Simulation summary

Cd2HgZnTe4 (P-4m2)
functional: DD-r²SCANH
calculated smallest direct gap: 1.302 eV

zinc-blende CdS (F-43m), +4.5% shear strain between [001] and [110]
functional: SCAN+rVV10
calculated smallest direct gap: 1.357 eV
lab value: unstrained CdS (sphalerite, F-43m): band gap 2.42 eV (298 K)

GaAl$_{2}$P$_{2}$Sb (I-4m2), under biaxial strain of +1% in the (001) plane
functional: HLE17
calculated smallest direct gap: 1.633 eV

Cs$_{2}$ZnSnTe$_{4}$ (I-42m)
functional: GW (G0W0@PBE)
calculated smallest direct gap: 2.412 eV

InGa$_{3}$Al$_{2}$P$_{6}$ (P3m1)
functional: M05-2X
calculated smallest direct gap: 4.207 eV

Ga$_{3}$AlP$_{3}$Sb (Amm2)
functional: SCAN
calculated smallest direct gap: 0.647 eV

Ga$_{2}$O$_{3}$ (R3m)
functional: HSEsol
calculated smallest direct gap: 3.692 eV
lab value: Ga2O3 (β, C2/m): smallest direct gap 4.9 eV (ARPES)

AlScGe$_{2}$O$_{7}$ (C2)
functional: HSE06 hybrid DFT
calculated smallest direct gap: 5.974 eV

Ca$_{4}$H$_{6}$BrCl (C2/m), +1.5% (010) biaxial strain, out-of-plane dimension fixed
functional: DD-RSH-CAM
calculated smallest direct gap: 3.579 eV

CdZnSn$_{2}$As$_{4}$ (I-4)
functional: PBE0-1/3
calculated smallest direct gap: 1.590 eV

SnGe$_{3}$S$_{4}$ (Pm)
functional: DFT-LDA
calculated smallest direct gap: 1.108 eV
lab value: Ge0.75Sn0.25S (Pnma): smallest direct gap 1.43 eV (nanostructure, diffuse reflectance)

Ba$_{2}$YAsO$_{6}$ (Fm-3m), lattice fixed to that of Ba$_{2}$ScAsO$_{6}$
functional: HSE06 hybrid DFT
calculated smallest direct gap: 6.101 eV

TiIrZnAl (F-43m)
functional: MS0
calculated smallest direct gap: 0.899 eV

MgScNO (P4/mmm), +2.4% uniaxial strain along [001]
functional: DFT-LDA
calculated smallest direct gap: 0.681 eV

InAlN$_{2}$ (P3m1), at 5 gigapascals
functional: HSE06 hybrid DFT
calculated smallest direct gap: 2.265 eV
lab value: Al0.5In0.5N (alloy, wurtzite, P63mc): optical gap 2.56 eV (film, sputtered on sapphire, degenerate n-type 10^20-10^21 cm-3, Burstein-Moss shifted)

InSiS$_{3}$ (P-31m), under biaxial strain of +0.5% in the (0001) plane
functional: HSE06+D3
calculated smallest direct gap: 2.973 eV
energy relative to the unstrained cell: 0.496 meV/atom
mean in-plane stress, positive in tension: 0.800 GPa